formula; symmetry; case; method; remark; result; measured
C6H7NSe3; P21/m; -; DFT (LDA); doubtful; hole mass (harmonic mean over directions) 1.247 m_e; -
Mn3Sn; Pm-3n; -; HSE12; "not the ground state; doubtful: it includes the strain energy of another functional's geometry"; energy relative to the P63/mmc structure 13.11 meV/atom; -
Mg14Si5O24; #55; -1% (001) biaxial strain; DFT-r2SCAN; -; volume 10 Å³/atom; unstrained Mg14Si5O24 (Pbam): volume 9.72 Å³/atom (diffraction)
CuFeBr2I2; #1; -; MACE-MPA-0 (machine-learned potential); -; volume 37 Å³/atom; -
Pb4SnSe3Te2; #160; +1.5% (11-20) biaxial strain; DFT-HSE06; doubtful: the cells may differ in a second way, such as a distortion that only some of them made, so their differences needn't come from the stated change; calculated smallest direct gap 0.874 eV; -
Mo4Co2NiAg; #25; constrained to the Mo4Co2CuNi lattice; DFT-HSE06; -; density of states within about 0.4 eV of the Fermi level 0.556 states/eV per atom; -
Y3O4Br; P4/mmm; -; DFT-r2SCAN; -; formation energy -3.6 eV/atom; -
InSb4Al2N7; R3m; -; DFT-PBEsol; -; volume 15 Å³/atom; -
CdZn3Se2Te2; #25; -; Stillinger-Weber (force field); -; volume 27 Å³/atom; -
orthorhombic Bi2Se3; Pnma; +1.5% uniaxial strain along [010]; PET-OMat-S (machine-learned potential); -; volume 30 Å³/atom; unstrained Bi2Se3 (Pnma): volume 28.11 Å³/atom (diffraction)
CdSiO3; R-3c; -; mBEEF; -; formation energy -2.0 eV/atom; CdSiO3 (phase not stated): formation enthalpy -1189 kJ/mol (298 K)
C20H16Br2; #2; under 1.5 GPa pressure; DD-r2SCANH; -; calculated band gap 5.2 eV; -
CoAu2SnIn; P3m1; spins alternating (0001) planes; DFT-PBEsol; -; "density of states within about 0.4 eV of the Fermi level 0.704 states/eV per atom; largest spin moment on one atom 0.624 μB; energy relative to the ferromagnetic start -1.45 meV per Co atom"; -
Hf2O; #136; -; HISS; -; density of states within about 0.2 eV of the Fermi level 0.288 states/eV per atom; -
Ba4Fe; #221; -; MACE-MPA-0 (machine-learned potential); -; "shear modulus (Hill average) 5.34 GPa; Young's modulus (Hill average) 13.93 GPa; elastic constant C11 22.69 GPa; elastic constant C12 6.53 GPa; elastic constant C44 4.02 GPa; Poisson's ratio (Hill average) 0.305"; -
Ir8AgAu; P2/m; -; DFT-r2SCAN; -; bulk modulus 297 GPa; -
AlGaSnBi2; #119; -; AM05; -; density of states within about 0.4 eV of the Fermi level 0.497 states/eV per atom; -
FeRh2Al; #123; parallel spins; DFT-PBEsol; -; net magnetic moment 1.0 μB/atom; -
W4GaGeC2; P-6m2; -; AM05; -; volume 13 Å³/atom; -
Cu2AuAl; #123; -; SCAN; -; "density of states within about 0.2 eV of the Fermi level 0.308 states/eV per atom; mean Fermi velocity 9.580 10⁵ m/s"; -
Sc3As2Bi; #194; -; DFT-PBEsol; -; calculated band gap 0.0 eV; -
Ba2Ga2O5; #74; -; DFT-HSE06; -; calculated band gap 2.8 eV; -
Hf3ZrSb2As2; #187; -; PET-MAD-S 1.6 (machine-learned potential); -; bulk modulus 110 GPa; -
C18H10Cl2O2S2; P-1; -0.75% uniaxial strain along [100]; HSE06+D3; -; "lattice constant a 3.912 Å; lattice constant b 8.857 Å; lattice constant c 11.27 Å; density 1.684 g/cm³; mean distance to the nearest neighbour 1.264 Å; shortest distance from O to its first shell of neighbours 1.224 Å"; C18H10Cl2O2S2 (P-1): a = 3.861, b = 8.825, c = 11.232 Å (single crystal, 130 K, single-crystal X-ray diffraction, on the paper's own axes)